Simulation summary

| compound | space group | case | observed | theory | remark | result |
|---|---|---|---|---|---|---|
| AlAg$_{2}$Y | No. 194 | - | - | DFT-PBEsol | - | mean atomic volume 19.9 A^3/atom |
| TiHf$_{3}$C$_{2}$Si$_{2}$ | No. 156 | - | - | PET-OMat-S (machine-learned potential) | - | mean atomic volume 15.0 A^3/atom |
| tetragonal IrV | - | +5.4% shear strain between [110] and [001] | - | DFT-PBEsol | - | minimum optical phonon frequency ω$_{min}$ at the Γ point (imaginary modes negative) 157.4 1/cm |
| TiPtO4 | I41md | on the lattice of SnPtO4 | - | DD-r2SCANH | - | computed direct band gap 1.899 eV |
| Nb$_{2}$Ta$_{2}$CN | No. 156 | +2% biaxial strain in the (0001) plane, other dimensions held | - | DFT-PBEsol | without LO-TO splitting | highest optical phonon frequency at Γ 620 1/cm |
| tricopper silicide | No. 221 | on the lattice of Ni3Si | - | r2SCAN+rVV10 | - | computed bandgap 0.00 eV |
| Ga$_{3}$RhY$_{2}$ | No. 8 | - | - | DFT-PBEsol | without LO-TO splitting | highest optical phonon frequency at Γ 223 1/cm |
| AlCuNb$_{4}$ | No. 97 | - | - | SCAN | - | density of states within about 0.4 eV of the Fermi energy 0.864 states/eV per atom |
| arsenic trisulfide | No. 31 | - | - | r2SCAN+D3(BJ) | without LO-TO splitting | highest optical phonon frequency at Γ 395 1/cm |
| calcium carbide-II | No. 15 | - | CaC2 (P-1): volume = 16.32 Å³/atom (diffraction) | optB88-vdW | - | mean atomic volume 16.1 A^3/atom |
| RhBa$_{2}$ | No. 186 | - | - | PET-OMat-S (machine-learned potential) | - | mean atomic volume 44.8 A^3/atom |
| Co$_{2}$CaSiSb | No. 107 | - | - | PBEsol+DMFT | - | largest paramagnetic-state d-shell local moment at long times 0.194 μ_B; maximum instantaneous local moment of a d shell 1.372 μ_B; mass enhancement m*/m 1.382 |
| InGa3As4 | Pmm2 | - | - | DFT-PBEsol | - | minimum optical phonon frequency ω$_{min}$ at the Γ point (imaginary modes negative) 53.10 1/cm; mean phonon thermal conductivity κ$_{ph}$ at a temperature of 300 K 18.43 W m-1 K-1; average lattice thermal conductivity of the isotopically pure crystal at 300 K 18.56 W m-1 K-1 |
| Al$_{3}$Ga$_{2}$N$_{3}$P$_{2}$ | No. 160 | - | - | DFT-r2SCAN | - | unit-cell edge length a 3.399 Å; lattice parameter c 42.60 Å; calculated density 3.791 g/cm3; mean nearest-neighbour distance 2.002 Å |
| zinc-blende indium nitride | - | +1.2% uniaxial strain along [111] | - | MS0 | - | strain energy E$_{s}$ 1.068 meV/atom; uniaxial stress (tension positive) 2.115 GPa |
| PtAl$_{3}$ | No. 221 | - | - | MACE-MPA-0 (machine-learned potential) | - | minimum optical phonon frequency ω$_{min}$ at the Γ point (imaginary modes negative) 84.19 1/cm |
| BaLi$_{2}$GeO$_{4}$ | No. 121 | - | - | TASK | - | effective mass of electrons 0.57 m0 |
| Pd$_{2}$ReTi$_{3}$ | No. 123 | - | - | OFR2 | - | mean atomic volume 15.2 A^3/atom |
| Ir$_{3}$Ru$_{3}$MoW | No. 38 | - | - | WC | - | density of states within about 0.2 eV of the Fermi energy 0.547 states/eV per atom |
| Au$_{6}$PdCd | No. 139 | - | - | MS-B86bl | - | computed bandgap 0.00 eV |
| A15 PtCr$_{3}$ | No. 223 | - | volume = 13.03 Å³/atom (diffraction) | PET-OMAD-S (machine-learned potential) | - | mean atomic volume 12.3 A^3/atom |
| Li$_{2}$TeIBr$_{5}$ | No. 8 | +1% uniaxial strain along [100] | - | MS0 | - | computed bandgap 2.31 eV |
| ZrMgN$_{2}$ | No. 62 | - | - | DFT-PBEsol | without LO-TO splitting | highest optical phonon frequency at Γ 723 1/cm |
| MgCd$_{6}$Se$_{3}$Te$_{4}$ | No. 160 | - | - | DFT-PBEsol | without LO-TO splitting | highest optical phonon frequency at Γ 300 1/cm |
| MoTi$_{3}$ | No. 129 | - | - | DFT-r2SCAN | doubtful | density of states within about 0.2 eV of the Fermi energy 1.724 states/eV per atom |
| rock-salt zirconium nitride | No. 225 | +1.5% biaxial strain in the (111) plane | - | DFT (LDA) | - | ρ$_{0λ}$ within the basal plane 6.667 10⁻¹⁶ Ω m²; ρ$_{0}$ × λ (∥ c) 6.658 10⁻¹⁶ Ω m²; strain energy E$_{s}$ 6.653 meV/atom; ⟨σ$_{∥}$⟩ (tension positive) 6.428 GPa |
| ZnNiPdSr | No. 160 | - | - | DFT-r2SCAN | - | mean atomic volume 20.9 A^3/atom |
| Al$_{2}$Ca$_{3}$Te$_{6}$ | No. 146 | - | - | HISS | - | computed bandgap 1.68 eV |
| PdKRbC$_{2}$ | No. 156 | - | - | DFT (LDA) | - | mean atomic volume 23.3 A^3/atom |
| strontium peroxide | No. 63 | - | - | DFT-HSE06 | - | computed bandgap 4.40 eV |
| half-Heusler IrZrAs | No. 216 | - | - | PET-OMat-S (machine-learned potential) | - | mean atomic volume 19.5 A^3/atom |
| Ga$_{3}$K$_{4}$BC$_{4}$ | No. 44 | - | - | DFT-PBEsol | doubtful: differences from other cells or methods may come from unequal k-meshes, smearings or other settings | highest Γ-point phonon frequency of the simulation cell 856.7 1/cm |